Simulation summary

Within mBEEF, β-cristobalite SiO2 [I-42d] (+1% [110] uniaxial strain) is found to have a mean atomic volume of 15 A^3/atom. In experiments on unstrained SiO2 (P3221), the volume is 12.56 Å³/atom (diffraction).
trigonal CsSrBiBr6 [P312] (+0.8% isotropic strain within the (11-20) plane) was studied in PBEsol, where its calculated Eg (direct) equals 3.640 eV.
rhombohedral SrCaSSe [R3m] was studied in LDA, where its calculated Eg (direct) equals 2.727 eV.
orthorhombic Ta4WMoRu2 [Amm2] was studied in AM05 (remark: doubtful: it includes the strain energy of another functional's geometry), where its formation energy equals -0.3 eV per atom.
Within PBEsol, Cu3Si2 [C2/m] is found to have a compression modulus of 140 GPa.
Within r²SCAN, tetragonal HfRh2Pt [P4/mmm] (in the HfRh2Ni lattice) is found to have a calculated bandgap energy of 0.0 eV.
monoclinic Ga3AlPSb3 [Cm] was studied in PBEsol (remark: without LO-TO splitting), where its maximum zone-center phonon frequency (no LO-TO splitting) equals 386 cm-1.
Within HSE06, rhombohedral Cd4Zn3S5Te2 [R3m] is found to have a mean atomic volume of 26 A^3/atom.
HfTiAu2 [P4mm] was studied in LDA, where its calculated bandgap energy equals 0.0 eV.
MoRuNi2 [Pmm2] was studied in r²SCAN, where its EPC constant λ equals 0.494 and its electron MFP at 300 K equals 3.805 nm.
tetragonal Ru3HgSiGe [I4/mmm] was studied in PET-OMat-S (machine-learned potential), where its formation energy equals -0.1 eV per atom.
monoclinic SnGe5S2Te4 [Cm] was studied in r²SCAN, where its harmonic average of the effective mass of holes over crystal directions equals 0.240 mₑ.
Within WC, orthorhombic PtAlO4 [Cmmm] is found to have a density of states within about 0.2 eV of the Fermi energy of 0.422 states/eV per atom.
Within B1WC, monoclinic Te4AsP3Se2 [Cm] is found to have a calculated bandgap energy of 0.7 eV.
Within GAM, Rb4AuBr3 [Cmmm] is found to have a formation energy of -1.4 eV per atom.
cubic PtGaGe [F-43m] was studied in PBEsol, where its θD^el equals 199.6 K.